Simulation summary

[DFT (PBEsol)] body-centered cubic elemental tantalum, +1% (001) biaxial strain, out-of-plane dimension fixed: density of states within about 0.2 eV of the Fermi energy = 1.332 states/eV per atom, average Fermi velocity = 5.998 10⁵ m/s, directionally averaged bare plasma frequency = 8.895 eV, in-plane Drude plasma frequency = 8.858 eV, free-carrier plasma energy in the c direction = 8.967 eV, orientation-averaged ρλ product = 4.224 10⁻¹⁶ Ω m² [expt.: unstrained Ta (Im-3m): plasma energy = 6.2 eV, plasma energy = 7.2 eV (295 K, Drude fit)]
[r2SCAN meta-GGA] MoNbZrC2 (R3m): density of states within about 0.2 eV of the Fermi energy = 0.270 states/eV per atom, GH = 129.9 GPa, E_Hill = 327.6 GPa, c11 = 439.3 GPa, c12 = 103.8 GPa, c13 = 136.2 GPa
[RPBE] MoTaCO (P3m1) (remark: doubtful: it includes the strain energy of another functional's geometry): formation energy = -0.7 eV/atom
[PET-OMAD-S (machine-learned potential)] Ba2Cl3F (Pn-3m) (remark: doubtful: the cell and its end members may not have kept one structure): mixing energy relative to BaF2 and BaCl2 in the Fm-3m structure = 117.8 meV/atom
[PET-OMat-S (machine-learned potential)] ScInN2 (P4/mmm), -1% biaxial strain in the (001) plane (remark: doubtful): average lattice thermal conductivity at 300 K = 13.84 W/(m K), κL (⊥ c, 300 K) = 15.65 W/(m K), κL,c(300 K) = 10.21 W/(m K), mean phonon thermal conductivity κph at 300 K, excluding phonon-isotope scattering = 13.85 W/(m K)
[PET-MAD-S 1.6 (machine-learned potential)] zinc-blende AlP (F-43m): average lattice thermal conductivity at 300 K = 115.9 W/(m K), mean phonon thermal conductivity κph at 300 K, excluding phonon-isotope scattering = 115.9 W/(m K) [expt.: thermal conductivity = 90 W/(m K) (zincblende, 298 K)]
[PET-OMat-S (machine-learned potential)] ZnSiN2 (P3m1), -2% biaxial strain in the (0001) plane: volume = 10 Å³ per atom
[DFT (PBEsol)] NbIr2Al (P4/mmm): density of states within about 0.2 eV of the Fermi energy = 0.462 states/eV per atom, average Fermi velocity = 6.665 10⁵ m/s, GH = 139.2 GPa, E_Hill = 356.1 GPa, c11 = 478.5 GPa, c12 = 135.1 GPa
[r2SCAN meta-GGA] VTiC (R3m): volume = 12 Å³ per atom
[DFT (PBEsol)] ordered In0.75Ga0.25Sb (P-43m): formation energy = -0.1 eV/atom
[HSE06@PBE] vacancy-ordered double perovskite rubidium hexabromotellurate(IV) (Fm-3m): calculated minimum direct energy gap = 2.863 eV
[DFT (PBEsol)] GeSiC2 (P-4m2), +1% uniaxial strain along [001], other dimensions held: mean nearest-neighbor separation = 1.920 Å, minimum first-shell distance around C = 1.903 Å, maximum distance from C to its first-shell neighbors = 1.973 Å
[HSE06 hybrid DFT] ordered Ge0.25Si0.75 (Fmm2) (remark: doubtful: the step to a band edge, which was taken from another method's bands, may not hold here): calculated minimum direct energy gap = 0.920 eV
[PBE+D3(BJ)] CdCl2-type cadmium dibromide, +1.5% strain applied along the [11-20] axis (remark: without LO-TO splitting): highest-frequency Γ mode without LO–TO splitting = 158 1/cm
[DFT (PBE)] Rb2BrCl (P4/mmm): B0 = 13 GPa
[HSE06@PBE] zinc-blende gallium monophosphide (F-43m), +1.6% (001) biaxial strain, out-of-plane dimension fixed: calculated bandgap energy = 2.1 eV [expt.: unstrained GaP (zincblende, F-43m): band gap = 2.27 eV (300 K)]
[GW (G0W0@PBE)] cubic potassium metatantalate, biaxial ε∥ = -2%, (001) plane: calculated bandgap energy = 3.5 eV [expt.: KTaO3 (Pm-3m): band gap = 3.6 eV (n-type)]
[DFT (PBE)] L12 Pd3La (remark: doubtful): average Fermi velocity = 7.524 10⁵ m/s
[GW (G0W0@PBE)] antifluorite dipotassium monosulfide: calculated minimum direct energy gap = 4.261 eV
[PET-OMAD-S (machine-learned potential)] TaW7 (Pm-3): B0 = 286 GPa
[AM05] breithauptite (nickel monoantimonide): volume = 17 Å³ per atom [expt.: volume = 17.22 Å³/atom (diffraction)]
[DFT (PBEsol)] zinc-blende ZnSe (F-43m), at a pressure of 2 GPa: calculated minimum direct energy gap = 1.369 eV [expt.: ZnSe (F-43m) at ambient pressure: band gap = 2.58 eV (298 K, direct)]
[PET-OMAD-S (machine-learned potential)] hieratite (KSF), at a pressure of 12 GPa: volume = 11 Å³ per atom [expt.: K2SiF6 (Fm-3m) at ambient pressure: volume = 14.99 Å³/atom (diffraction)]
[DFT (PBEsol)] rock-salt lutetium monosulfide (Fm-3m), biaxial ε∥ = +1.5%, (001) plane: volume = 19 Å³ per atom [expt.: unstrained LuS (Fm-3m): volume = 18.85 Å³/atom (diffraction)]